Q: What does DFT-r2SCAN give for tantalum carbide [#156] (pressure: 4 GPa)?
A: The atomic volume is 14 Å³/atom.
In experiments on TaC (Fm-3m) at ambient pressure, the volume is 11.04 Å³/atom (diffraction).